Calculated properties

| Compound | Symmetry | System | Method | Remark | Result | experiment |
|---|---|---|---|---|---|---|
| cubic HfV2 | Fd-3m | on the lattice of TaV2 | r²SCAN+rVV10 | - | near-Fermi-level density of states (DOS, window half-width ≈ 0.2 eV) 1.877 states/eV per atom | - |
| CdCsLiSe2 | #119 | - | PET-OMat-S (machine-learned potential) | - | softest optical mode frequency at q = 0 (negative if unstable) 41.70 cm^-1 | - |
| 4H-carborundum | - | +4.5% shear strain between [0001] and [1-100] | DFT (LDA) | - | calculated band gap E_g 1.91 eV | unstrained SiC (4H, P63mc): band gap 3.2 eV (scanning tunnelling spectroscopy) |
| zinc orthosilicate-II | - | - | DFT (LDA) | - | calculated band gap E_g 2.74 eV | Zn2SiO4 (willemite, R-3): band gap 5.4 eV |
| B3GaP3Sb | #8 | - | PET-OMat-S (machine-learned potential) | without LO-TO splitting | ω_max(Γ) 720 cm^-1 | - |
| HgMgS4Zn2 | #156 | - | DFT-r2SCAN | - | softest optical mode frequency at q = 0 (negative if unstable) 27.24 cm^-1; Tr(κ_L)/3 at room temperature 3.584 W/m·K; κ_ph(300 K) perpendicular to the c axis 4.731 W/m·K; directionally averaged lattice thermal conductivity at room temperature without isotope scattering 3.689 W/m·K | - |
| Ir3PtSc4 | #139 | - | r²SCAN+rVV10 | doubtful: it includes the strain energy of another functional's geometry | formation energy -1.18 eV per atom | - |
| defect chalcopyrite Al2CdTe4 | - | - | DFT-PBEsol | doubtful | electron band mass 0.18 mₑ | - |
| 1T-TiSe2 | P-3m1 | -1.2% uniaxial strain along [1-100] | vdW-DF3-opt1 | - | mean atomic volume 20.9 Å³/atom | unstrained TiSe2 (P-3m1): volume 21.60 Å³/atom (diffraction) |
| SrAgZn2In | Imm2 | - | DFT-PBEsol | - | mean atomic volume 22.0 Å³/atom | - |
| Ca4GeTe5 | I4 | - | DFT-HSE06 | doubtful | electron band mass 0.30 mₑ | - |
| CoIrNi2Cu8 | I4/mmm | - | AM05 | doubtful: it includes the strain energy of another functional's geometry | formation energy 0.07 eV per atom | - |
| Zr2NiAg | Fm-3m | - | PBEsol+DMFT | - | largest lasting magnetic moment of any d shell in the paramagnetic regime 0.168 μ_B; largest instantaneous d-electron local moment 1.057 μ_B; quasiparticle mass enhancement 1/Z 1.143 | - |
| Cl2Li4O | #139 | - | r²SCAN-L | - | hole effective mass (harmonic mean over directions) 2.038 mₑ | - |
| YSF | Pnma | -2% biaxial strain in the (001) plane | DFT-r2SCAN | - | softest optical mode frequency at q = 0 (negative if unstable) 40.04 cm^-1; average electronic part of the relative permittivity 4.225; direction-averaged n(0) 2.055 | - |
| HfAgZn | P-6m2 | - | DFT-r2SCAN | - | formation energy -0.09 eV per atom | - |
| kesterite Ag2SnTe4Zn | - | - | PET-OMat-S (machine-learned potential) | - | G_Hill 14.14 GPa; VRH Young's modulus 37.70 GPa; elastic constant C11 49.72 GPa; elastic constant C12 32.52 GPa; elastic constant C13 31.89 GPa; elastic constant C33 47.21 GPa | - |
| AgCu2Sr2 | #71 | - | rSCAN | doubtful: it includes the strain energy of another functional's geometry | formation energy -0.07 eV per atom | - |
| Al3AsBP3 | #25 | -1.5% biaxial strain in the (001) plane | DFT-r2SCAN | - | softest optical mode frequency at q = 0 (negative if unstable) 95.89 cm^-1 | - |
| Mg3Se2Te2Zn | #160 | - | DFT-HSE06 | - | unit-cell edge length a 4.334 Å; lattice parameter c 42.49 Å; crystallographic density D_x 3.974 g/cm^3; mean nearest-neighbour distance 2.615 Å | - |
| MnSe4SnTl2 | #121 | - | DFT-r2SCAN | - | formation energy -0.61 eV per atom | - |
| Ba2PbSnSe3S | Pm | +2% uniaxial strain along [001] | DD-r²SCANH | - | calculated E_g (direct) 2.136 eV | - |
| Ge2HfNbTaZr | #15 | - | DFT-r2SCAN | - | average nearest-neighbor distance around Zr (CN = 5) 2.799 Å; average nearest-neighbor distance around Hf (CN = 5) 2.796 Å | - |
| IrLiSnTi | #216 | - | AM05 | - | hole effective mass (harmonic mean over directions) 0.807 mₑ; G_Hill 75.52 GPa; VRH Young's modulus 195.5 GPa; elastic constant C11 221.9 GPa; elastic constant C12 126.5 GPa | - |
| Ca2O7SY4 | #160 | - | DFT-HSE06 | - | calculated E_g (direct) 4.804 eV | - |
| NiPd3Zn2 | #123 | - | PBEsol+DMFT | - | largest lasting magnetic moment of any d shell in the paramagnetic regime 0.760 μ_B; largest instantaneous d-electron local moment 1.018 μ_B; quasiparticle mass enhancement 1/Z 4.565 | - |
| In5AlSb4As2 | P3m1 | - | DFT-PBEsol | - | formation energy -0.08 eV per atom | - |
| wolfram (W) | #223 | +1.2% biaxial strain in the (110) plane | DFT-PBEsol | - | softest optical mode frequency at q = 0 (negative if unstable) 95.70 cm^-1 | - |
| H6HfK2 | #189 | - | WC | - | hole effective mass (harmonic mean over directions) 2.517 mₑ | - |
| Ir4PdPt3 | #139 | - | DFT-PBEsol | - | formation energy 0.12 eV per atom | - |
| SrAg2GeS2Se2 | C2 | - | r²SCAN+rVV10 | - | calculated E_g (direct) 0.586 eV | - |
| Ba2Cu2HfS4Se | #12 | - | DFT (LDA) | doubtful: it includes the strain energy of another functional's geometry | formation energy -1.51 eV per atom | - |